First-principles data

PBEsol gives TiCrCN [R3m] (remark: not the ground state) a total magnetic moment per atom of 0.37 Bohr magnetons per atom. PBE gives ZrTa4C5 [Immm] a DOS near EF (about ±0.2 eV) of 0.277 states/eV per atom. PBE+D3(BJ) gives an isolated sheet of Bi4SeS5 [Pm] (layer number N = 1) a calculated direct band gap of 1.418 eV. HSE06 predicts that BaSrTi2O6 [Pmm2] has a calculated largest eigenvalue gap in the neighborhood of the Fermi level of 3.446 eV and a calculated E_LUMO − E_HOMO of 3.446 eV. Experimentally, Ba0.5Sr0.5TiO3 (alloy, Pm-3m) has an optical gap of 3.05 eV (film, spin-coated at 5500 rpm on Si(100), annealed 850 C, reflectance Tauc plot). optB88-vdW predicts that an isolated sheet of FeBiSbTe4 [R3m] (thickness of 2 layers) has a total magnetic moment per atom of 0.56 Bohr magnetons per atom. PBE+D3(BJ) predicts that Hf4ZrS10 [C2/m] has a bulk modulus K of 40 GPa. r2SCAN gives CoTiO3(0001) surface [R-3] (t_film = 9.3 Å) a total magnetic moment per atom of 0.60 Bohr magnetons per atom. PBE+D3(BJ) gives the point defect Bi(W) (next to 6 Se) in W2SSe3 [P3m1] (with 12.5% bismuth) a lattice parameter a of 3.336 angstrom, a unit-cell parameter c of 12.54 angstrom, an average of the 6 shortest interatomic distances from the doping site of 2.755 angstrom and a ΔV_atom/V_atom of 4.792 %. PBE predicts that the point defect Mg(Hf)^{0} in CaMgHf2P4 [P4/mmm] (64 atoms per supercell, pure elements as reference) has an E_form of 2.19 eV. PBEsol gives TiNiGe2(010) surface [Pmn21] (t_film = 11.5 Å) a DOS near EF (about ±0.2 eV) of 0.542 states/eV per atom. rev-vdW-DF2 predicts that α-GeSe [Pnma] has a ΔHf of -0.25 eV atom⁻¹. Experiment gives it a formation enthalpy of -50.3 kJ/mol (298.15 K). MACE-MPA-0+D3(BJ) (machine-learned potential) predicts that a neutral O vacancy in cubic SrTiO3 [Pm-3m] (35-atom cell, from the pure elements) has an E_form of 5.00 eV. PBE+D3(BJ) predicts that the point defect F(i)^{0} in Bi2Se3 [Pnma] (supercell size: 40 atoms, chemical potential limit: Bi-rich) has an E_form of -2.03 eV. PBE predicts that SrTiNi2Sb2 [R3m] has a ΔHf of -0.60 eV atom⁻¹. r2SCAN predicts that HfZrTiN3(010) surface [Imm2] (t_film = 8.9 Å) has a surface energy σ of 1.59 J/m2. PBE gives the (10-10) surface of delta′-NbN [P63/mmc] (10.2 Å film) a workfunction of 3.68 eV. Measurements on NbN (phase not stated) find a work function of 3.92 eV. LDA gives the (11-20) surface of NiPt [R-3m] (8.0 Å film) a total magnetic moment per atom of 0.50 Bohr magnetons per atom. revPBE predicts that YAlO3 [R-3c] has an atomic volume of 10.6 Å3/atom. In the lab, YAlO3 (P63/mmc) shows a volume of 12.34 Å³/atom (diffraction). r²SCAN+rVV10 gives CaMgCo4O8 [Amm2] a ΔHf of -1.81 eV atom⁻¹. PET-OMAD-S+D3(BJ) (machine-learned potential) predicts that the (0001) surface of beta-Si3N4 [P63/m] (7.3 Å film) has a surface energy σ of 3.21 J/m2. Experimentally, Si3N4 (phase not stated) has a mean surface energy of 1.8 J/m² (clean powder). PBE+D3(BJ) predicts that the (11-20) surface of In2PAs [R3m] (6.4 Å film) has a conduction band minimum below the vacuum level of 4.44 eV. PET-OMat-S (machine-learned potential) predicts that Ta3Nb2C5 [Immm] has a frequency of the lowest Γ-point optical mode (negative values denote imaginary frequencies) of 85.89 1/cm. PBE+D4 gives Ga2AlSb3(100) surface [I-4m2] (t_film = 6.6 Å) (remark: doubtful: the gap is so narrow that the bands may be crossed or inverted) a calculated energy band gap of 0.12 eV. PBE+D3(BJ) predicts that an isolated sheet of LiAuI4 [P21/c] (layer number N = 1) has a conduction band minimum below the vacuum level of 5.20 eV. LAK predicts that the point defect Bi(Sn) in SnGeO4 [P-421m] (1 out of 4) has a calculated largest eigenvalue gap in the neighborhood of the Fermi level of 0.832 eV and a calculated E_LUMO − E_HOMO of 0.000 eV. PBEsol gives InAlGaN3 [Cc] a low-frequency dielectric constant of 10.9. PBE predicts that ZrTiSi2 [P21/m] has a DOS near EF (about ±0.4 eV) of 0.392 states/eV per atom. LAK gives Sb substituting for Se (site 1 of 3) in HfSnSSe3 [P3m1] (1 in 12) (remark: doubtful: the moment doesn't fit the electron count, so bands are partly filled on this k-mesh) a total magnetization of the cell of 0.556 μB and a largest atomic spin magnetic moment of 0.127 μB. LDA gives tetragonal HfO2(100) surface (t_film = 7.1 Å) a valence band maximum below the vacuum level of 6.12 eV. r2SCAN predicts that Si4CGe3 [P1] has a DOS near EF (about ±0.4 eV) of 0.062 states/eV per atom. PBE+D3(BJ) predicts that corundum-type In2O3(0001) surface (t_film = 7.3 Å) has a calculated energy band gap of 1.59 eV. In the lab, bulk In2O3 (corundum (α), R-3c) shows an optical gap of 3.7 eV. PBE0@PBE gives an isolated sheet of In4TeSeS2 [Cm] (thickness of 2 layers) (remark: doubtful) a conduction band minimum below the vacuum level of 4.17 eV.